Simulation summary

rVV10 run on Au2BrI (P-421m, #113) finished: lowest optical phonon at the zone centre (negative if imaginary) = 20.78 cm⁻¹
r²SCAN+D3(BJ) run on WSeTe (C2/m, #12), -2% (100) biaxial strain finished: lattice constant a = 15.12 Å, lattice constant b = 3.289 Å, lattice constant c = 6.110 Å, density = 9.303 g/cm³, mean distance to the nearest neighbour = 2.601 Å, shortest distance from Te to its first shell of neighbours = 2.800 Å
DFT-PBEsol run on Na2Ta2SeS3 (P3m1, #156) finished: elastic constant C13 = 39.99 GPa, elastic constant C33 = 136.4 GPa, elastic constant C44 = 41.84 GPa, Poisson's ratio (Hill average) = 0.236, longitudinal speed of sound in a polycrystal = 4.739 km/s, transverse speed of sound in a polycrystal = 2.785 km/s
DFT-PBEsol run on Zn2TiGeO6 (R3) finished: longitudinal speed of sound in a polycrystal = 7.547 km/s, transverse speed of sound in a polycrystal = 4.038 km/s, elastic Debye temperature = 626.6 K
HSE12 run on NaCuSe (P63/mmc, #194) finished: calculated band gap = 1.50 eV
DFT-HSE06 run on CdZnAl4O8 (R3m, #160) finished: energy of formation = -2.53 eV/atom
PBEsol+DMFT run on NbHgI4 (C2/m) finished: largest lasting moment of a d shell in the paramagnet = 0.569 μB, largest instantaneous moment of a d shell = 1.844 μB, mass enhancement of the quasiparticles = 1.411
DFT-PBEsol run on Pt4AgTi3Cu2 (Pmmm, #47) finished: volume = 14.5 Å³/atom
DFT-PBEsol run on NbAgRu (P63/mmc, #194) (remark: doubtful: the cell is unstable against strain in DFT) finished: elastic constant C11 = 194.0 GPa, elastic constant C12 = 329.7 GPa, elastic constant C13 = 110.7 GPa, elastic constant C33 = 396.8 GPa, elastic constant C44 = 15.68 GPa
DFT-r2SCAN run on ScSe (P-6m2, #187) finished: resistivity from phonons at 300 K (in the basal plane) = 72.66 μΩ cm, resistivity from phonons at 300 K (along c) = 100.6 μΩ cm, electron-phonon coupling constant λ = 0.899, electrons' mean free path at 300 K = 1.611 nm
DFT-r2SCAN run on α-SnS (Pnma), +1.2% biaxial strain in the (010) plane finished: lattice constant a = 11.48 Å, lattice constant b = 3.930 Å, lattice constant c = 4.609 Å, density = 4.814 g/cm³, mean distance to the nearest neighbour = 2.637 Å, shortest distance from S to its first shell of neighbours = 2.637 Å; vs observed: SnS (Pnma): a = 11.19, b = 3.98, c = 4.33 Å (295 K, synchrotron powder XRD, on the paper's own axes); unstrained SnS (Pnma): density = 5.08 g/cm³ (288 to 298 K)
DFT-PBEsol run on Pd5In (R32, #155) finished: density of states within about 0.2 eV of the Fermi level = 0.858 states/eV per atom, shear modulus (Hill average) = 53.20 GPa, Young's modulus (Hill average) = 145.5 GPa, elastic constant C11 = 269.4 GPa, elastic constant C12 = 154.8 GPa, elastic constant C13 = 127.6 GPa
DFT-r2SCAN run on B3PAsSb (P3m1, #156), -2.25% (0001) biaxial strain finished: strain normal to the (0001) plane = 0.533 %
BLYP run on Cs2KRhF6 (Fm-3m, #225) finished: volume = 20.2 Å³/atom
DFT-r2SCAN run on BaMgGa (P4/nmm, #129) finished: volume = 30.6 Å³/atom
DFT-r2SCAN run on FrAt (Pm-3m, #221) finished: lattice constant a = 4.795 Å, density = 6.523 g/cm³, mean distance to the nearest neighbour = 4.152 Å, mean distance from Fr to its 8 nearest neighbours = 4.152 Å
DFT-HSE06 run on Fe2Pd3Au (P4/mmm, #123) (remark: doubtful: the run may have ended in a false, metastable or unconverged electronic or spin state) finished: lowest optical phonon at the zone centre (negative if imaginary) = -188.4 cm⁻¹
optB86b-vdW run on ZrNi2Si2 (I4/mmm, #139) finished: density of states within about 0.2 eV of the Fermi level = 0.581 states/eV per atom
DFT-PBEsol run on BaY2Se3 (P-3m1, #164) finished: lowest optical phonon at the zone centre (negative if imaginary) = 82.80 cm⁻¹
DFT-HSE06 run on W4MoC5 (Amm2, #38) finished: volume = 10.3 Å³/atom
rev-vdW-DF2 run on Sn2HfTe6 (C2/m, #12) finished: density of states within about 0.2 eV of the Fermi level = 0.682 states/eV per atom
DFT-PBEsol run on InAl3N4 (Amm2), +1.5% biaxial strain in the (001) plane finished: lowest optical phonon at the zone centre (negative if imaginary) = 135.3 cm⁻¹, mean lattice thermal conductivity at 300 K = 76.08 W/(m K), mean lattice thermal conductivity at 300 K with a single isotope of each element = 76.53 W/(m K)
DFT-PBEsol run on InGa2Al2N5 (Cm, #8) finished: mean electron mass = 0.20 m_e
DD-RSH-CAM+SOC run on RhAsTe (Pca21) finished: calculated band gap = 0.66 eV
DFT-HSE06 run on Ruddlesden-Popper Ba2SnO4 finished: calculated band gap = 4.45 eV
HISS run on γ-Si3N4, [001]–[110] shear strain: +3.6% finished: calculated band gap = 5.10 eV; vs observed: unstrained Si3N4 (γ, spinel, Fd-3m): band gap = 5.05 eV (direct)
Stillinger-Weber (force field) run on CdHg2Zn2Te5 (R3m, #160) finished: elastic constant C44 = 14.87 GPa, Poisson's ratio (Hill average) = 0.331, longitudinal speed of sound in a polycrystal = 3.247 km/s, transverse speed of sound in a polycrystal = 1.631 km/s, elastic Debye temperature = 172.5 K
MACE-MPA-0 (machine-learned potential) run on CdZnS2 (R3m, #160) (remark: without LO-TO splitting) finished: top optical phonon = 312 cm-1
DFT-PBEsol run on MoPdZn2 (P4/mmm, #123) finished: lowest optical phonon at the zone centre (negative if imaginary) = 102.7 cm⁻¹, resistivity from phonons at 300 K (in the basal plane) = 14.45 μΩ cm, resistivity from phonons at 300 K (along c) = 16.00 μΩ cm, electron-phonon coupling constant λ = 0.492
DFT-r2SCAN run on WTiSi2 (Imm2, #44) finished: density of states within about 0.2 eV of the Fermi level = 0.334 states/eV per atom, mean Fermi velocity = 5.644 10⁵ m/s, Drude plasma energy (mean over directions) = 4.650 eV, resistivity times mean free path, ρλ (mean over directions) = 14.83 10⁻¹⁶ Ω m²
DFT-PBEsol run on ZrSnTe (P4/nmm, #129) finished: density = 7.892 g/cm³, mean distance to the nearest neighbour = 2.977 Å, lattice constant a = 4.045 Å, lattice constant c = 8.680 Å, mean distance from the Sn site to its 8 nearest neighbours = 2.960 Å; vs observed: density = 7.826 g/cm³ (tetragonal, calculated from X-ray cell), a = 4.06, c = 8.705 Å (single crystal, 296 K, single-crystal X-ray diffraction)
SG4 run on In2Ga2AsSb3 (Pmm2, #25) finished: energy of formation = -0.05 eV/atom